With r2SCAN meta-GGA, we obtain for In3AlP4 (I-42m) a net magnetization of 0.00 μB/atom.

With r2SCAN+U, we obtain for Co3 Fe8 O16 Zn1 (P-4m2, no. 115) an incompressibility of 184 GPa.

With r2SCANh, we obtain for Al16 As32 Ga15 Sc1 (I-42m, no. 121) an enthalpy of formation of -0.58 eV/atom.

Calculations on KZnAs (P63/mmc) with HSE06 hybrid DFT yield an atomic volume of 26.8 Å^3/atom. As measured, it has a volume of 26.43 Å³/atom (diffraction).

Calculations on Ca1 Si1 Sr1 (Pnma, no. 62) (elements: metals) with r2SCAN meta-GGA yield a ΔE for the lowest-energy site swap of two unlike atoms of 0.39 eV.

Calculations on Ce3 Hg1 O1 (Pm-3m, no. 221) with r2SCAN+rVV10 yield a highest magnetic moment on any atom of 0.87 Bohr magnetons, a saturation magnetization of 0.00 T, an abs(P(EF)) of 0.00 % and an energy of the lowest non-ferromagnetic order relative to the ferromagnetic state of -16 meV per magnetic atom.

Calculations on tetragonal Mn2B (I4/mcm) with r2SCAN meta-GGA yield a net magnetization of 0.02 μB/atom.

With r2SCAN meta-GGA, we obtain for the (21-31) surface of Al3 Mn1 (P-6m2, no. 187) (remark: perhaps lowered by a distortion) a surface energy of 1.27 J/m2.

Calculations on Ag2BeSnSeS3 (Cm) with r2SCAN+rVV10 yield an enthalpy of formation of -0.48 eV/atom.

Calculations on Cd2 Mg1 S5 Zn2 (I-4m2, no. 119) with a hybrid's calculation of manganese's light (HSE06 ΔSCF on r2SCAN+U's structure, scaled to measurement) yield an emission energy Eem of Mn²⁺ of 2.179 eV.

Calculations on Co1 La1 Nd2 (Pnma, no. 62) with r2SCAN meta-GGA yield a D_calc of 6.96 g/cm3, a signed distance to the hull of all other phases (positive above) of 20 meV atom⁻¹ and a density of states at the Fermi level of 0.79 per eV per atom.

With r2SCAN meta-GGA, we obtain for Al4 Ge2 La2 Rh1 (I4/mmm, no. 139) a D_calc of 5.61 g/cm3, a signed distance to the hull of all other phases (positive above) of 3 meV atom⁻¹, an atomization energy per atom of 4.76 eV/atom and a density of states at the Fermi level of 0.36 per eV per atom.

Calculations on Ba3 Lu2 O6 (I4/mmm, no. 139) with HSE06 hybrid DFT yield a HSE06 Fermi surface complexity factor for electrons of 2.5, an effective mass m* of electrons along the axis of smallest mass from the HSE06 hybrid functional of 0.75 m_0, a minimum vertical separation between the two lowest conduction bands near the CBM (HSE06) of 2.11 eV, an assured n-type complexity factor calculated with the HSE06 hybrid functional of 2.5, an assured m*_DOS,e (HSE06) of 2.08 m_0 and a minimum vertical separation between the two lowest conduction bands near the CBM (HSE06, up to 5 eV) of 2.11 eV.

With r2SCAN meta-GGA, we obtain for Y2O2Se (P-3m1) a shear modulus of 68 GPa and an E-modulus of 170 GPa.

With r2SCAN meta-GGA, we obtain for antiperovskite Mn₃ZnN (Pm-3m, no. 221) (remark: the magnetic order is undecided) a highest magnetic moment on any atom of 3.10 Bohr magnetons, a saturation magnetization of 1.94 T, an abs(P(EF)) of 56 % and an energy of the lowest non-ferromagnetic order relative to the ferromagnetic state of -1 meV per magnetic atom. As measured, it has an ordered moment of 1 μB (cubic, for Mn, 4.2 K, Mn II site).

With r2SCAN meta-GGA, we obtain for Al1 Pd2 (Pnma, no. 62) a net magnetization of 0.00 μB/atom.

Calculations on the (20-1) surface of Ag1 Ca1 Zn1 (C2/m, no. 12) with r2SCAN+rVV10 yield a surface energy of 0.84 J/m2.

Calculations on the (11-20) surface of Mg1 O6 Ta2 (P321, no. 150) with r2SCAN meta-GGA (remark: may be polar) yield a surface energy of 1.57 J/m2.

Calculations on N2 W1 (Fd-3m, no. 227) with r2SCAN meta-GGA yield a net magnetization of 0.00 μB/atom.

With DD-r2SCANH, we obtain for N2 O3 Ti3 (Cmcm, no. 63) a theoretical bandgap energy of 2.79 eV.

Calculations on P2 Pt3 S8 (P-3m1, no. 164) with perturbation theory for the dielectric response (r2SCAN) yield an optical dielectric constant entering the Fröhlich polaron model of 6.07.

With HSE06, as a correction to r2SCAN+U+rVV10, we obtain for the (10-11) surface of F6 Mn2 Sr1 (P-31m, no. 162) an ionization energy (HSE06) of 6.61 eV and an E_vac − E_CBM (HSE06, most stable face) of 1.95 eV.

With r2SCAN meta-GGA, we obtain for SrTiO3 (P63/mmc) a D_calc of 4.94 g/cm3, a signed distance to the hull of all other phases (positive above) of 46 meV atom⁻¹ and an atomization energy per atom of 6.40 eV/atom. When SrTiO3 (Pm-3m) is measured, the density is 5.117 g/cm³ (single crystal).

With an estimate of Ce³⁺'s light (PBEsol ΔSCF and a learned potential's force constants, scaled to measurement), we obtain for gamma-Y₂Si₂O₇ (P2₁/c, no. 14) an est. Ce(III) 5d-to-4f transition energy in emission of 3.43 eV.

Calculations on Al2 Ca3 O6 (R-3, no. 148) with HSE06 hybrid DFT yield a theoretical smallest direct gap of 4.97 eV.

Calculations on RuZn16Sn15As24N8 (P1) with HSE06 hybrid DFT yield a theoretical bandgap energy of 0.40 eV.

With r2SCAN+rVV10, we obtain for B6 Cr1 Ta2 (P6/mmm, no. 191) a highest magnetic moment on any atom of 2.37 Bohr magnetons, a saturation magnetization of 0.36 T, an abs(P(EF)) of 4 % and an energy of the lowest non-ferromagnetic order relative to the ferromagnetic state of 16 meV per magnetic atom.

With r2SCAN+rVV10, we obtain for Bi7 S48 Sb24 Ti1 (Cm, no. 8) (remark: the magnetic order is undecided) a highest magnetic moment on any atom of 0.87 Bohr magnetons, a saturation magnetization of 0.01 T and an energy of the lowest non-ferromagnetic order relative to the ferromagnetic state of 0.0 meV per magnetic atom.

Calculations on T2-MgAl₂C₂ (P-3m1, no. 164) with HSEsol yield an enthalpy of formation of -0.15 eV/atom.

Calculations on ordered In₀.₅Al₀.₅Sb (P-4m2, no. 115) with r2SCAN+rVV10 yield an enthalpy of formation of -0.21 eV/atom.

Calculations on As4 Ca1 Cd1 Sn2 (I-4, no. 82) with r2SCAN+rVV10 yield a D_calc of 4.82 g/cm3, a signed distance to the hull of all other phases (positive above) of 109 meV atom⁻¹ and an atomization energy per atom of 3.19 eV/atom.

With r2SCAN meta-GGA, we obtain for As2 K2 Mg1 Mo1 O10 (P1, no. 1) a D_calc of 3.48 g/cm3, a signed distance to the hull of all other phases (positive above) of 0 meV atom⁻¹ and an atomization energy per atom of 4.71 eV/atom.